compound, symmetry, system, method, result, observed
HfZrTa2Ge2, I4mm, -, r²SCAN, a-axis length 3.864 Å; cell length c 14.81 Å; mass per unit volume 11.67 g/cc; average distance from each atom to its closest neighbor 2.768 Å; shortest center-to-vertex distance in the Ge coordination polyhedron 2.775 Å; first-shell Ge bond distance (max.) 2.802 Å, -
La2AsBr2, C2/m, -, r²SCAN+D3(BJ), a-axis length 7.474 Å; lattice parameter b 4.321 Å; cell length c 10.04 Å; mass per unit volume 5.249 g/cc; average distance from each atom to its closest neighbor 3.041 Å; mean nearest-neighbour (NN) distance of arsenic for a coordination number of 6 3.009 Å, -
Mg3BN3, P63/mmc, +3% uniaxial strain along [1-100], r²SCAN, a-axis length 3.603 Å; cell length c 15.94 Å; mass per unit volume 2.383 g/cc; average distance from each atom to its closest neighbor 1.739 Å; shortest center-to-vertex distance in the N coordination polyhedron 1.340 Å; first-shell N bond distance (max.) 2.064 Å, "Mg3BN3 (hexagonal, Mg3BN3(I), low-pressure phase, P63/mmc): density = 2.4 g/cm³ (calculated from lattice parameters); unstrained Mg3BN3 (P63/mmc): a = 3.545, c = 16.035 Å (diffraction)"
CrNb5, Cmmm, pressure: 10 GPa, r²SCAN, a-axis length 4.619 Å; lattice parameter b 13.15 Å; cell length c 3.186 Å; mass per unit volume 8.862 g/cc; average distance from each atom to its closest neighbor 2.651 Å; shortest center-to-vertex distance in the Cr coordination polyhedron 2.605 Å, -
VZr2HfN2, Amm2, -, r²SCAN, a-axis length 3.182 Å; lattice parameter b 7.719 Å; cell length c 7.072 Å; mass per unit volume 8.410 g/cc; average distance from each atom to its closest neighbor 2.136 Å; mean nearest-neighbour (NN) distance of vanadium for a coordination number of 3 2.035 Å, -
AlWO4, Cmmm, +2.4% (010) biaxial strain, r²SCAN, a-axis length 6.485 Å; lattice parameter b 6.548 Å; cell length c 2.895 Å; mass per unit volume 7.425 g/cc; average distance from each atom to its closest neighbor 1.903 Å; shortest center-to-vertex distance in the Al coordination polyhedron 1.875 Å, unstrained AlWO4 (C2/m): density = 7.69 g/cm³ (single crystal)
ZrSe5, Cmcm, -, r²SCAN+D3(BJ), a-axis length 3.705 Å; lattice parameter b 13.78 Å; cell length c 12.34 Å; mass per unit volume 5.124 g/cc; average distance from each atom to its closest neighbor 2.542 Å; mean nearest-neighbour (NN) distance of zirconium for a coordination number of 8 2.740 Å, -
rock-salt AgCl, -, uniaxial strain ∥ [111]: -1.6%, r²SCAN, a-axis length 5.542 Å; mass per unit volume 5.594 g/cc; average distance from each atom to its closest neighbor 2.771 Å; shortest center-to-vertex distance in the Cl coordination polyhedron 2.771 Å; first-shell Cl bond distance (max.) 2.771 Å; average Poisson strain 0.715 %, "unstrained AgCl (Fm-3m): a = 5.55 Å; unstrained AgCl (cerargyrite, Fm-3m): density = 5.6 g/cm³"
BiAgSCl2, Cmcm, -, r²SCAN, a-axis length 4.020 Å; lattice parameter b 13.84 Å; cell length c 8.730 Å; mass per unit volume 5.742 g/cc; average distance from each atom to its closest neighbor 2.643 Å, "a = 3.971, b = 13.712, c = 8.824 Å (orthorhombic Cmcm, X-ray diffraction, on the paper's own axes)"
Ni2BaP2, I4/mmm, +2.4% (001) biaxial strain, GGA-PBEsol, a-axis length 3.952 Å; cell length c 11.53 Å; mass per unit volume 5.842 g/cc; average distance from each atom to its closest neighbor 2.457 Å; shortest center-to-vertex distance in the Ni coordination polyhedron 2.235 Å; first-shell Ni bond distance (max.) 2.235 Å, "unstrained Ni2BaP2 (I4/mmm): a = 3.947, c = 11.82 Å"
InAlSb2, P-4m2, +2% biaxial strain in the (001) plane, r²SCAN, a-axis length 4.589 Å; cell length c 6.237 Å; mass per unit volume 4.872 g/cc; average distance from each atom to its closest neighbor 2.746 Å; shortest center-to-vertex distance in the Al coordination polyhedron 2.716 Å; first-shell Al bond distance (max.) 2.716 Å, -
AlGaIn2Sb3As, P1, +2% (001) biaxial strain, r²SCAN, a-axis length 6.368 Å; lattice parameter b 6.370 Å; cell length c 7.549 Å; mass per unit volume 5.162 g/cc; average distance from each atom to its closest neighbor 2.614 Å; shortest center-to-vertex distance in the Al coordination polyhedron 2.497 Å, -